Calculated properties

* CaRhSiN (P4/nmm): hybrid DFT (HSE06) volume 15.6 Å³/atom
* Hf3GeN (Cmcm): DFT-PBEsol volume 15.8 Å³/atom
* SnPbSb2O4ICl (Cm), 2 + 2 superlattice: DFT-PBEsol volume 19.8 Å³/atom
* tetragonal barium platinum tin germanide BaPtSnGe$_{2}$ (I4mm): HISS volume 23.0 Å³/atom
* antifluorite Mg$_{2}$C: DFT (LDA) volume 12.8 Å³/atom
* tetragonal BaCuSeF (P4/nmm): SevenNet-0 (machine-learned potential) volume 21.0 Å³/atom
* monoclinic intermetallic Ta$_{4}$InGa (C2/m): PET-OMat-S (machine-learned potential) volume 18.3 Å³/atom
* chalcopyrite CuAlS$_{2}$: hybrid DFT (HSE06) volume 18.6 Å³/atom; vs lab value: volume = 18.38 Å³/atom (diffraction)
* KNaCu2TeSe (P-3m1), 2 + 2 superlattice: DFT-PBEsol volume 23.7 Å³/atom
* monoclinic intermetallic Hf$_{8}$VMo (P2/m), 1 + 1 superlattice: MACE-MPA-0 (machine-learned potential) volume 20.6 Å³/atom
* TiAg3 (Pmmn): EAM (force field) volume 17.4 Å³/atom
* LiHg2InS4 (I-4): DFT (r2SCAN) volume 24.3 Å³/atom
* CuAl5 (P4/mmm): PET-MAD-S 1.6 (machine-learned potential) volume 15.0 Å³/atom
* D022 TaAl$_{3}$: DFT (r2SCAN) volume 15.6 Å³/atom; vs lab value: volume = 15.75 Å³/atom (293 K, diffraction)
* tetragonal intermetallic AlGaSnBi$_{2}$ (P4/mmm), 2 + 2 superlattice: PET-OMAD-S (machine-learned potential) volume 25.8 Å³/atom
* hexagonal Ti (P6/mmm): EAM (force field) volume 18.1 Å³/atom; vs lab value: Ti (P63/mmc): volume = 17.66 Å³/atom (diffraction)
* tetragonal indium bismuth vanadium oxide InBiV$_{2}$O$_{8}$ (I$\bar{4}$), 1 + 1 superlattice: LDA+U volume 11.5 Å³/atom
* tetragonal intermetallic BaAu$_{2}$Al$_{2}$ (P4/nmm): MACE-MPA-0 (machine-learned potential) volume 23.3 Å³/atom
* AuIn2 (I4/mcm): DFT (r2SCAN) volume 22.3 Å³/atom; vs lab value: AuIn2 (Fm-3m): volume = 22.91 Å³/atom (diffraction)
* monoclinic Zr$_{4}$SeS (C2/m): GFN1-xTB (tight binding) volume 25.7 Å³/atom
* tetragonal intermetallic CoSn$_{2}$ (I4/mcm): HISS volume 17.3 Å³/atom; vs lab value: volume = 18.42 Å³/atom (diffraction)
* rhombohedral CdHgC$_{2}$N$_{4}$ (R$\bar{3}$m), 2 + 2 superlattice: DFT (r2SCAN) volume 13.6 Å³/atom
* In2BrCl (Pmmn), 2 + 2 superlattice: PET-OMat-S (machine-learned potential) volume 35.7 Å³/atom
* trigonal Sr$_{2}$MnZnO$_{2}$S$_{2}$ (P3m1): DFT (r2SCAN) volume 19.7 Å³/atom
* tetragonal intermetallic Ni$_{3}$HgAl$_{2}$ (P4/mmm): DFT-PBEsol volume 12.8 Å³/atom
* rhombohedral intermetallic LaNiCu$_{2}$ (R3m): PET-OMat-S (machine-learned potential) volume 18.2 Å³/atom
* orthorhombic Li$_{2}$Au$_{2}$SeS (Amm2), 1 + 1 superlattice: hybrid DFT (HSE06) volume 24.0 Å³/atom
* orthorhombic intermetallic Sc$_{2}$NiRuGa$_{2}$ (Pmma), 1 + 1 superlattice: DFT (r2SCAN) volume 15.7 Å³/atom
* cubic intermetallic HfNbCr$_{4}$ (F$\bar{4}$3m): DFT (r2SCAN) volume 14.2 Å³/atom
* Ba2ZrTiO6 (Cmcm), 2 + 2 superlattice: DFT-PBEsol volume 13.5 Å³/atom
* AlInGa2As4 (Pm), 1 + 1 superlattice: DFT (r2SCAN) volume 24.2 Å³/atom
* trigonal intermetallic Mg$_{2}$LaSmCu$_{4}$ (P$\bar{3}$m1), 2 + 2 superlattice: SevenNet-0 (machine-learned potential) volume 20.1 Å³/atom